We ran r2SCAN+rVV10 on orthorhombic LiMgVO4 (Cmcm) and found that its volume is 10.6 Å³ per atom. Experiment gives it a volume of 10.80 Å³/atom (293 K, diffraction).